C9H5ClN2OS (P-1): calculated and measured properties

Volume
- calculated, r2SCAN+rVV10: 11.72 Å³/atom
- expt.: 12.66 Å³/atom (diffraction)